DFT results

compound; space group; system; functional; remark; result; measured
Ag1 Ga1 Mn2 Te4; I-42m; -; MS0; -; "harmonic average of the effective mass of holes over crystal directions 0.668 m₀; maximum site-projected spin moment 4.329 μ_B"; -
cubic perovskite CsCaCl3; Pm-3m; -; DFT-LDA; -; ΔH_f -2.51 eV atom⁻¹; -
GeSi5N8; F-43m; -0.8% uniaxial strain along [111]; PET-OMat-S (machine-learned potential); -; "direction-averaged lattice contribution to the thermal conductivity at 300 K 69.09 W m⁻¹ K⁻¹; lattice thermal conductivity perpendicular to the c axis at 300 K 69.01 W m⁻¹ K⁻¹; lattice thermal conductivity κ_L along c at 300 K 69.24 W m⁻¹ K⁻¹; Tr(κ_L)/3 at 300 K with zero isotopic mass variance 73.94 W m⁻¹ K⁻¹"; -
BaIr2Pd; R3m; -; r2SCAN meta-GGA; -; lowest zone-centre optic mode frequency (negative when imaginary) 57.60 1/cm; -
ordered In0.8Ga0.2As; Imm2; on the lattice of In4GaP5; HSE06 hybrid DFT; -; calculated energy gap 1.14 eV; In0.8Ga0.2As (alloy, zinc blende, F-43m): band gap = 0.55 eV (film, 77 K, photoluminescence)
ordered HfTa0.5Nb0.5Ge; P-4m2; -; HSE06 hybrid DFT; -; B_0 168 GPa; -
Co2 Mn1 Sn1; Fm-3m; +2.25% shear strain between [110] and [001]; r2SCAN+rVV10; -; "electronic DOS in a window of about ±0.2 eV centered on the Fermi energy 0.410 states/eV per atom; mean Fermi velocity ⟨v_F⟩ 5.004 10⁵ m/s; DOS spin polarization near E_F 24.84 %; maximum site-projected spin moment 3.433 μ_B; total energy per atom referenced to zero strain 2.565 meV atom⁻¹; shear component of the stress tensor 2.855 GPa"; unstrained Co2 Mn1 Sn1 (L2_1, Fm-3m): ordered moment = 3.6 μB (for Mn)
C1 Sn7; Pmm2; -; MS2; -; electronic DOS in a window of about ±0.2 eV centered on the Fermi energy 0.183 states/eV per atom; -
Cd1 Ga1 In1 O6 Si1; R3; -; GGA-PBEsol; -; "average high-frequency dielectric constant 4.525; static refractive index n(0) averaged over directions 2.127"; -
pyrite-type zinc peroxide; -; -4.5% biaxial strain in the (001) plane; r2SCAN meta-GGA; -; "mass per unit volume 5.855 g cm⁻³; mean nearest-neighbour (NN) spacing 1.651 angstrom; minimum first-shell coordination distance d_min of Zn 2.009 angstrom; distance from Zn to its farthest first-shell neighbor 2.170 angstrom; strain perpendicular to the (001) plane 4.703 %"; unstrained ZnO2 (Pa-3): density = 5.5 g/cm³
half-Heusler MgCuSb; F-43m; -; r2SCAN meta-GGA; -; lowest zone-centre optic mode frequency (negative when imaginary) 165.7 1/cm; -
Ta2Si; I4/mcm; -2.4% biaxial strain in the (110) plane; r2SCAN meta-GGA; -; "cell length a 6.152 angstrom; c-axis lattice parameter 4.923 angstrom; mass per unit volume 13.91 g cm⁻³; mean nearest-neighbour (NN) spacing 2.561 angstrom; minimum first-shell coordination distance d_min of Ta 2.583 angstrom; distance from Ta to its farthest first-shell neighbor 3.320 angstrom"; unstrained Ta2Si (tetragonal, I4/mcm): a = 6.157 Å, density = 13.54 g/cm³ (theoretical density)
epsilon-triiron nitride; -; -; PET-OMat-S (machine-learned potential); without LO-TO splitting; ω_max(Γ) 513 1/cm; -
Ni3Cu; R-3m; -; HSE06 hybrid DFT; -; "electronic DOS in a window of about ±0.4 eV centered on the Fermi energy 0.240 states/eV per atom; DOS spin polarization near E_F -6.52 %; maximum site-projected spin moment 1.070 μ_B"; -
HfTiNi6; Cmmm; -; DFT-LDA; -; V/N 11.6 Å3/atom; -
Co3 Cu1 Ti4; Pmmm; +3% shear strain between [100] and [010]; r2SCAN+rVV10; doubtful; "electronic DOS in a window of about ±0.2 eV centered on the Fermi energy 0.609 states/eV per atom; DOS spin polarization near E_F 44.52 %; maximum site-projected spin moment 1.445 μ_B; total energy per atom referenced to zero strain 3.471 meV atom⁻¹; shear component of the stress tensor 2.764 GPa"; -